GW (G0W0 from HSE06) run on Ag2AuGaF6 (C2/m) finished: calculated max. energy gap near EF = 3.994 eV, calculated E_LUMO − E_HOMO = 3.994 eV
B3LYP run on WMoS2Se2 (P-6m2), neutral Mo-on-W antisite (next to 6 S), 36-atom cell finished: calculated max. energy gap near EF = 1.260 eV, calculated E_LUMO − E_HOMO = 1.260 eV; vs observed: WMoS2Se2 (alloy, P63/mmc): optical gap = 1.74 eV (nanostructure, UV-Vis absorbance)
HSE run on Mg3Cd4S4Se3 (P1), neutral missing S atom (next to 1 Cd and 3 Mg), 28-atom cell finished: calculated max. energy gap near EF = 2.303 eV, calculated E_LUMO − E_HOMO = 2.303 eV
PBE0 run on Ba3SSe2 (C2/c) finished: calculated max. energy gap near EF = 3.644 eV, calculated E_LUMO − E_HOMO = 3.644 eV
B1WC run on orthorhombic LaScO3 (Pnma) finished: calculated max. energy gap near EF = 5.608 eV, calculated E_LUMO − E_HOMO = 5.608 eV; vs observed: band gap = 6.0 eV (onset of optical conductivity)
HSE run on Ga6Al2NP7 (Pm), neutral missing P atom (site 5 of 7), 32-atom cell (remark: doubtful) finished: calculated max. energy gap near EF = 0.833 eV, total magnetic moment per cell = 0.000 Bohr magnetons, largest on-site spin moment = 0.000 Bohr magnetons
HISS run on NiAs-type BaO finished: calculated max. energy gap near EF = 4.484 eV, calculated E_LUMO − E_HOMO = 4.484 eV; vs observed: BaO (Fm-3m): band gap = 4.2 eV (single crystal)
HSE run on Ga2GeO5 (Pnnm), substitutional C impurity at the Ga site (5-fold site), 1 in 8 (remark: doubtful) finished: calculated max. energy gap near EF = 3.077 eV, total magnetic moment per cell = 0.000 Bohr magnetons, largest on-site spin moment = 0.000 Bohr magnetons